According to DFT (r2SCAN), X2-lutetium monosilicate (#15) has an average volume per atom of 13 Å³ per atom. As measured, Lu2SiO5 (C2/c) has a volume of 12.84 Å³/atom (293 K, diffraction).

According to HSEsol, Ba$_2$Bi$_2$O$_5$ (#55) has an enthalpy of formation of -2.0 eV per atom.

According to DFT (r2SCAN), the (001) surface of BiHf$_2$LuPt$_3$Sn$_2$ (#115) (remark: may be polar) has an E$_{surf}$ of 1.3 J m-2.

At the DFT (r2SCAN) level, the (14-50) surface of Rh3Zn4 (R-3) shows a WF of 4.7 eV.

According to r²SCAN+U ΔSCF, scaled to measurement, LiMg$_3$N$_4$SrY (#7) has an estimated lowest 4f→5d absorption energy of Ce³⁺ of 1.69 eV.

At the HSE06 with spin-orbit coupling where it matters, at 300 K level, Be$_2$Ga$_5$P$_5$Se$_2$ (#160) shows a density of states effective mass of holes calculated with the HSE06 hybrid functional of 0.77 mₑ.

According to r²SCAN+rVV10, BiLiSe$_2$ (#166) has an average volume per atom of 24 Å³ per atom.

At the DFT (r2SCAN) level, the (001) surface of LaIr2Si2 (I4/mmm) (slab: large) shows a hydrogen adsorption energy calculated with the r²SCAN functional of -0.25 eV, a CO adsorption energy (r2SCAN) of -2.05 eV and an E$_{ads}$(H) − E$_{ads}$(CO) (r²SCAN) of 1.80 eV.

At the DFT (r2SCAN) level, lutetium molybdate (Lu$_2$Mo$_3$O$_{12}$) (#113) shows an enthalpy of formation of -2.7 eV per atom.

At the r²SCAN+rVV10 level, LuBiAsCl₃ (P-3, no. 147) shows an enthalpy of formation of -1.7 eV per atom.

According to DFT (r2SCAN), the (114) surface of Sr4Mg3 (I4/mmm) has an E$_{surf}$ of 0.5 J m-2.

According to r²SCAN+rVV10, boron nitride (BN) (#42) has a calculated density of 2.31 g/cm³, a formation energy ΔE$_{cp}$ relative to the most competing phases of -1227 meV per atom and a cohesive energy (E$_{coh}$) of 6.96 eV per atom. In experiments on BN (cubic, F-43m), the cohesive energy is 6.5 eV per atom (corrected for zero-point energy). In experiments on BN (phase not stated), the density is 2.3 g/cm³ (ceramic, 298 K).